Computed values

Task: estimate the PET-OMat-S+D3(BJ) (machine-learned potential) result for BaMg₂PAs [P4mm] (remark: without LO-TO splitting).
Answer: highest optical phonon frequency at Γ 379 cm⁻¹

Task: estimate the DFT (PBE) result for a 2D sheet of ScTeCl.
Answer: valence band maximum below the vacuum level 6.99 eV

Task: estimate the DFT (PBE) result for MnFe₂Co₂ [Fmmm].
Answer: net spin moment 1.99 μB/atom

Q: What does PBE+D3(BJ) give for Bi₂SeTe₂ [R3̄m]?
A: The formation enthalpy is -0.30 eV atom⁻¹.
Measurements on it find a formation enthalpy of -101.6 kJ/mol (powder, 298 K, EMF of concentration cells).

Q: What does GFN1-xTB (tight binding) give for TiS [P6̄m2] (-2% uniaxial strain parallel to [0001])?
A: The density of states N(E) averaged over approximately EF ± 0.2 eV is 2.117 states/eV per atom, the mean Fermi velocity ⟨vF⟩ is 0.598 10⁵ m/s, the strain-induced change in total energy is 3.328 meV per atom and the uniaxial stress (tension positive) is -2.624 GPa.

Q: What does DFT (PBE) give for Cu₂V₂O₇ [C2/m] ([100]–[010] shear strain: +1.12%)?
A: The net spin moment is 0.00 μB/atom.

Q: What does PBE+D3(BJ) give for PtS₂ [P3̄m1] (remark: without LO-TO splitting)?
A: The highest optical phonon frequency at Γ is 332 cm⁻¹.
Experiment gives PtS2 (P-3m1) a highest zone-centre phonon of 343 cm⁻¹ (film, Raman).

Task: estimate the CHGNet 0.3.0 (machine-learned potential) result for wurtzite SiC ((0001) in-plane biaxial strain of +1.5%, no out-of-plane cell relaxation).
Answer: strain-induced change in total energy 6.536 meV per atom and average of the two in-plane principal stresses (tension taken as positive) 6.056 GPa